DFT results

Formula & Symmetry & Functional & Shear modulus [GPa] & Young's modulus [GPa] & Poisson ratio & Density [g/cm³] & Hydrostatic bulk modulus [GPa] & Universal anisotropy index & experiment \\
\hline
monoclinic Ge5Si2Sr4 & P2/m, #10 & r²SCAN & 33.8 & 82.3 & 0.22 & 4.60 & 48.7 & 0.06 & - \\
orthorhombic CSiV3 & Pnma, #62 & r²SCAN & 139 & 346 & 0.25 & 5.63 & 228 & 0.29 & - \\
Y2NiMnO6 & C2/m & r2SCAN+U & 63.8 & 171 & 0.34 & 5.92 & 177 & 1.7 & - \\
tetragonal La2NSnY & P4/mmm, #123 & r2SCAN+rVV10 & 46.8 & 118 & 0.26 & 6.64 & 81.6 & 0.40 & - \\
tetragonal FeHf2Pd & P4/mmm, #123 & r²SCAN & 54.8 & 147 & 0.34 & 12.7 & 153 & 0.10 & - \\
orthorhombic O3ScY & Pnma, #62 & r²SCAN & 89.5 & 230 & 0.29 & 4.93 & 176 & 0.15 & density 4.931 g/cm³ (perovskite, from unit-cell volume) \\
Zr2Fe3Ga4 & Fmmm & r²SCAN & 67.6 & 173 & 0.28 & 7.59 & 131 & 1.2 & - \\
tetragonal Fe2Ge2Ho & I4/mmm, #139 & r²SCAN & 57.5 & 148 & 0.29 & 8.49 & 116 & 0.37 & - \\
tetragonal HfMo4Ta5 & P4/mmm, #123 & r²SCAN & 63.8 & 174 & 0.36 & 14.1 & 207 & 0.56 & - \\
tetragonal LaO2SbY & I4mm, #107 & r²SCAN & 31.5 & 82.6 & 0.31 & 5.95 & 72.3 & 0.98 & - \\
tetragonal Ni2O5S & I41/amd, #141 & r2SCAN+U & 64.6 & 168 & 0.30 & 4.36 & 141 & 0.11 & - \\
rhombohedral Fe2Mn3 & R-3m, #166 & r²SCAN & 55.0 & 139 & 0.27 & 6.80 & 100 & 5.2 & - \\
orthorhombic Bi2O3 & Pbcn, #60 & r²SCAN & 23.2 & 55.9 & 0.21 & 8.78 & 23.6 & 2.8 & Bi2O3 (alpha, monoclinic, P21/c): bulk modulus 85.4 GPa (powder, 300 K, high-pressure synchrotron XRD); Bi2O3 (bismite, P21/c): density 9 g/cm³; Bi2O3 (β (tetragonal)): Young's modulus 90 GPa (490 nm film on fused quartz, (021) oriented, nanoindentation) \\
Ti8In4CN3 & P-3m1 & r²SCAN & 94.4 & 232 & 0.23 & 6.41 & 144 & 0.08 & - \\
tetragonal GaMoNi2 & P4/mmm, #123 & r²SCAN & 90.2 & 238 & 0.32 & 9.50 & 216 & 0.93 & - \\
triclinic Cu2Mg7O9 & P-1, #2 & r²SCAN & 110 & 269 & 0.22 & 4.34 & 157 & 0.44 & - \\
monoclinic NbO5Sb & C2/c, #15 & r²SCAN & 101 & 259 & 0.29 & 5.72 & 198 & 2.2 & - \\
Cr2Mg3O12Si3 garnet & - & r2SCAN+U & 68.7 & 181 & 0.32 & 3.85 & 164 & 0.18 & density 3.86 g/cm³ (knorringite) \\
tetragonal Ga2YZn6 & P4/mmm, #123 & r²SCAN & 44.6 & 114 & 0.28 & 7.03 & 87.0 & 0.22 & - \\
tetragonal Ba3Fe2O5Te & P4/mmm, #123 & r²SCAN & 47.8 & 121 & 0.27 & 6.17 & 84.6 & 0.70 & - \\
hexagonal Al9Co3Si & P63/mmc, #194 & r²SCAN & 86.4 & 215 & 0.24 & 4.25 & 140 & 0.11 & - \\
monoclinic BiRb2Se4Y & P2/m, #10 & r2SCAN+rVV10 & 23.6 & 59.1 & 0.25 & 5.27 & 39.8 & 1.0 & - \\
La3Ir2PtSn3 & P-62m & r²SCAN & 47.5 & 124 & 0.31 & 10.7 & 109 & 0.03 & - \\
SrCa2WO6 & R3 & r²SCAN & 47.7 & 125 & 0.31 & 5.23 & 108 & 0.51 & - \\
monoclinic BaMg3Zn2 & C2/m, #12 & r²SCAN & 16.5 & 42.6 & 0.30 & 3.67 & 34.7 & 1.3 & - \\
V3Cr3Ga2 & R32 & r²SCAN & 86.0 & 205 & 0.19 & 6.68 & 112 & 0.12 & - \\
hexagonal B2GeNb4Sn & P-6m2, #187 & r²SCAN & 77.1 & 202 & 0.31 & 7.74 & 174 & 1.6 & - \\
tetragonal Ge3La2Rh4Y & P-4m2, #115 & r²SCAN & 36.0 & 98.4 & 0.37 & 8.35 & 122 & 0.84 & - \\
BaSrCuGe2Si & Fmmm & r²SCAN & 44.1 & 105 & 0.19 & 5.14 & 56.8 & 0.26 & - \\
orthorhombic Sc7Y & Immm, #71 & r²SCAN & 31.9 & 79.5 & 0.25 & 3.21 & 52.0 & 0.20 & - \\
MgMo2O2(PO4)2 & P-1 & r2SCAN+U & 69.6 & 172 & 0.24 & 4.05 & 106 & 1.1 & - \\
hexagonal FeGaS7Sm3 & P63, #173 & r²SCAN & 31.1 & 80.5 & 0.29 & 5.19 & 64.7 & 0.11 & - \\